Computed values

When Y<sub>2</sub>NiRh<sub>3</sub> (space group #194) is calculated with r2SCAN meta-GGA, the calculated bandgap is 0.00 eV.
We ran r2SCAN meta-GGA on Y<sub>3</sub>Au<sub>2</sub>Zn<sub>3</sub> (space group #63) and found that its calculated bandgap is 0.00 eV.
We ran r2SCAN meta-GGA on BaInSn (space group #194) and found that its Drude plasma energy ħΩ_p is 1.61 eV, its rms Fermi velocity ⟨v_F²⟩^(1/2) is 4.00 ×10⁵ m/s, its ρ·λ is 87.0 ×10⁻¹⁶ Ω m², its plasma frequency along the direction where it is lowest is 1.59 eV, its largest intraband plasma frequency is 1.64 eV and its ρλ product along the best axis is 74.0 ×10⁻¹⁶ Ω m².
We ran GW (G0W0 from r²SCAN) on orthorhombic strontium plumbate (space group #62) and found that its calculated smallest direct gap is 1.57 eV, its Z<sub>VBM</sub> is 0.72, its renormalisation factor Z at the conduction-band minimum is 0.75, its calculated electronic band gap E<sub>g</sub> with SOC included is 1.56 eV and its calculated min. direct gap (incl. SOC) is 1.56 eV. Experimentally, it has a band gap of 1.76 eV (optical).
When Eu<sub>5</sub>(BO<sub>3</sub>)<sub>3</sub>Cl (space group #20) is calculated with r2SCAN meta-GGA, the elastic shear modulus is 26.7 GPa, the tensile modulus is 72.3 GPa, the Poisson coefficient is 0.35, the mass per unit volume is 6.21 g/cm3, the B is 81.9 GPa and the A^U is 0.92.
We ran r2SCAN meta-GGA on AuScO<sub>2</sub> (space group #166) and found that its shortest Au–O bond length is 2.04 Å and its shortest Sc–O bond length is 2.12 Å.
We ran r2SCAN meta-GGA on Fe<sub>3</sub>Ni<sub>4</sub>Al (space group #139) and found that its (ρλ)_max (worst transport axis) is 9.80 ×10⁻¹⁶ Ω m² and its charge-current spin polarization P<sub>j</sub> is 61 %.
When Zr<sub>2</sub>NbRu (space group #123) is calculated with r2SCAN meta-GGA, the per-atom electron population of the occupied Zr(4d) states is 3.0, the mean energy of the filled zirconium 4d states measured from the Fermi level is -2.06 eV, the per-atom electron population of the occupied Nb(4d) states is 4.3, the mean energy of the filled niobium 4d states measured from the Fermi level is -1.47 eV, the per-atom electron population of the occupied Ru(4d) states is 7.4 and the mean energy of the filled ruthenium 4d states measured from the Fermi level is -2.52 eV.
We ran r2SCAN meta-GGA on Rb<sub>2</sub>Li<sub>2</sub>ZrO<sub>4</sub> (space group #12) and found that its E<sub>form</sub> is -2.42 eV atom⁻¹.
We ran r2SCAN meta-GGA on Er<sub>2</sub>Co<sub>3</sub>Si<sub>5</sub> (space group #15) (remark: metallic, and in good metals electrons carry most of the heat) and found that its Pugh ratio (K/G) is 1.62, its longitudinal sound velocity is 6.08 km/s, its transverse acoustic velocity is 3.54 km/s, its mean acoustic wave velocity is 3.93 km/s, its Debye temperature is 481 K and its theoretical minimum κ<sub>L</sub> is 1.2 W/m·K.
When selenium (space group #12) is calculated with r²SCAN+rVV10, the stiffness coefficient c<sub>44</sub> is 42.3 GPa, the stiffness coefficient c<sub>55</sub> is 21.2 GPa, the stiffness coefficient c<sub>66</sub> is 10.7 GPa, the stiffness coefficient c<sub>15</sub> is 3.1 GPa, the stiffness coefficient c<sub>25</sub> is -15.8 GPa and the stiffness coefficient c<sub>35</sub> is -10.0 GPa.
We ran r²SCAN+rVV10 on CmAt<sub>3</sub> (space group #148) and found that its electron DOS mass m<sub>de</sub> is 26 m0, its 300 K effective density of conduction-band states N<sub>C</sub> is 3.2e+21 cm^-3, its CB1–CB2 separation within the CBM spin channel is 0.01 eV, its effective mass of a hole (m*<sub>h</sub>) is 1.0 m0, its density-of-states mass m<sub>d</sub>* for holes is 1.3 m0 and its VB effective density of states at 300 K is 3.9e+19 cm^-3.